Simulation summary

Within DFT-HSE06, Ag2SnBr4Cl2 [I4/mmm] is found to have a calculated lowest direct bandgap of 2.384 eV.
tetragonal Ca1 Nb2 O6 Sr1 [No. 123] was studied in DFT-PBEsol, where its DOS within ~0.2 eV of E_F equals 0.239 states/eV per atom.
hexagonal Cu1 Li1 Na2 Se2 [No. 187] (biaxially strained by -1% in the (0001) plane) was studied in SevenNet-l3i5 (machine-learned potential), where its strain energy E_s equals 1.547 meV atom⁻¹ and its mean in-plane stress σ_∥ (positive = tensile) equals -1.253 GPa.
Within MACE-MPA-0 (machine-learned potential), tetragonal Na2 Nb1 O6 Ta1 [No. 83] is found to have a bulk modulus K of 132 GPa.
rhombohedral C1 Si1 Ta1 Ti1 [No. 160] was studied in revTPSS, where its volume per atom equals 13 Å^3/atom.
rhombohedral Ge3 N8 Zr3 [No. 166] was studied in PET-OMat-S (machine-learned potential), where its VRH shear modulus G equals 64.65 GPa, its isotropic Young's modulus in the Voigt–Reuss–Hill (VRH) scheme equals 173.0 GPa, its second-order elastic constant C11 equals 267.1 GPa, its second-order elastic constant C12 equals 144.6 GPa, its second-order elastic constant C13 equals 113.4 GPa and its second-order elastic constant C33 equals 321.6 GPa.
hexagonal Al1 Hf4 N3 [No. 194] was studied in PET-OMat-S (machine-learned potential), where its lowest Γ-point phonon frequency excluding acoustic modes (imaginary reported as negative) equals 35.37 cm^-1.
tetragonal Mg1 O2 Sn1 [No. 99] was studied in DFT (LDA), where its calculated lowest direct bandgap equals 1.654 eV.
Within MACE-MPA-0 (machine-learned potential), trigonal Ge2 Pb1 Si1 [No. 156] is found to have a volume per atom of 27 Å^3/atom.
Within PBE0@PBE, orthorhombic Hg1 S2 Se2 Zn3 [No. 38] (under biaxial strain of +2% in the (010) plane, other dimensions fixed) is found to have a calculated lowest direct bandgap of 2.365 eV.
Within LDA (VWN), a sheet of zirconium(IV) selenide (same cell size and shape as ZrS₂) is found to have a DOS within ~0.2 eV of E_F of 0.163 states/eV per atom.
V3Co [Pm-3n] was studied in SevenNet-0 (machine-learned potential), where its volume per atom equals 13 Å^3/atom.
trigonal Mo2 Se1 Te3 [No. 156] (uniaxial strain ∥ [0001]: -0.8%) was studied in DFT (LDA), where its calculated electronic band gap equals 0.5 eV.
orthorhombic Mo2 W3 [No. 69] (biaxially strained by -3.6% in the (100) plane) was studied in DFT-PBE, where its DOS within ~0.2 eV of E_F equals 0.533 states/eV per atom, its strain energy E_s equals 76.81 meV atom⁻¹ and its mean in-plane stress σ_∥ (positive = tensile) equals -21.68 GPa.
tetragonal Ge1 Ir1 Ru1 Si1 [No. 99] (biaxially strained by +0.5% in the (001) plane) was studied in DFT-PBEsol (remark: without LO-TO splitting), where its highest Γ-point phonon frequency equals 391 cm^-1.
Within DFT-PBEsol, B-phase vanadium(IV) oxide (uniaxial strain ∥ [100]: -2%) is found to have a calculated electronic band gap of 0.0 eV. Experiment gives VO2 (C2/m) a band gap of 0.6 eV (give or take 0.1, in a phase that strain holds, at an unstated temperature, by infrared spectroscopy and ellipsometry, on a twinned crystal).